* tungsten molybdenum nitride (WMo5N6) (C2/m), ε_[010] = -1%, uniaxial: GGA-PBEsol cell volume per atom 9.8 Å^3/atom
* LaOS (Cmce), -0.75% (001) biaxial strain: PET-OMAD-S (machine-learned potential) cell volume per atom 19.1 Å^3/atom; vs measured: unstrained LaOS (Cmce): volume = 19.43 Å³/atom (diffraction)
* fcc Cu: GFN1-xTB (tight binding) cell volume per atom 14.0 Å^3/atom; vs measured: volume = 11.81 Å³/atom (diffraction)
* Sr2ZrSnO6 (I4/m): MACE-MPA-0+D3(BJ) (machine-learned potential) cell volume per atom 13.8 Å^3/atom
* Ru-Pt compound Ru3Pt (Pmm2): r²SCAN cell volume per atom 13.9 Å^3/atom
* Ge5SnN8 (Pm): PET-OMAD-S (machine-learned potential) cell volume per atom 13.0 Å^3/atom
* MgCu2-type Al2Sr: GGA-PBEsol cell volume per atom 22.9 Å^3/atom
* vanadium gallium silicide (V6GaSi) (Pm-3), -3% (001) biaxial strain: GGA-PBEsol cell volume per atom 12.5 Å^3/atom
* Ta-Nb-Co-Cu compound TaNbCo3Cu3 (P-6m2), -1.2% (11-20) biaxial strain: r²SCAN cell volume per atom 12.2 Å^3/atom
* titanium nickel silicide (TiNiSi2) (P4/mmm), -1.5% (110) biaxial strain: PET-OMAD-S (machine-learned potential) cell volume per atom 12.1 Å^3/atom
* In3PSb2 (Cmmm): MACE-MPA-0 (machine-learned potential) (remark: doubtful: the cell's symmetry or starting geometry may have kept it from a lower structure) cell volume per atom 26.3 Å^3/atom
* Ag2K2SeTe (P4mm), -1% (001) biaxial strain: PET-OMat-S (machine-learned potential) cell volume per atom 28.8 Å^3/atom
* Sr2HfTiO6 (Amm2), +1.5% biaxial strain in the (100) plane: GGA-PBE cell volume per atom 13.8 Å^3/atom
* CGeSiSn (Cm), +0.75% (001) biaxial strain: PET-MAD-S 1.6 (machine-learned potential) cell volume per atom 18.4 Å^3/atom
* GeSi5 (C2/m), +3.6% (100) biaxial strain: GFN1-xTB (tight binding) cell volume per atom 23.3 Å^3/atom
* AlBN2 (P-4m2): PET-OMAD-S+D3(BJ) (machine-learned potential) cell volume per atom 7.9 Å^3/atom
* B2N3Sc (Fmm2): rev-vdW-DF2 cell volume per atom 11.8 Å^3/atom
* AlFPbS2 (P4/mmm): PET-MAD-S 1.6 (machine-learned potential) cell volume per atom 17.6 Å^3/atom
* zirconium titanium sulfide (ZrTiS4) (P4/nbm): GGA-PBE cell volume per atom 19.8 Å^3/atom
* magnesium zinc oxide (MgZn7O8) (Pm), ε_[001] = -1%, uniaxial: GGA-PBE cell volume per atom 12.3 Å^3/atom
* MgZnO2 (Cm), +1.2% uniaxial strain along [010]: SevenNet-0 (machine-learned potential) cell volume per atom 12.4 Å^3/atom
* Hf2N8Si3Zr (P1), +1% (010) biaxial strain: GGA-PBEsol cell volume per atom 11.7 Å^3/atom
* CsCl-type AuLu, +3% (001) biaxial strain: GGA-PBEsol cell volume per atom 21.6 Å^3/atom; vs measured: unstrained AuLu (Pm-3m): volume = 21.35 Å³/atom (diffraction)
* Ta-Rh-Cu-Al compound TaRh2CuAl8 (Cmmm): MACE-MPA-0 (machine-learned potential) cell volume per atom 17.8 Å^3/atom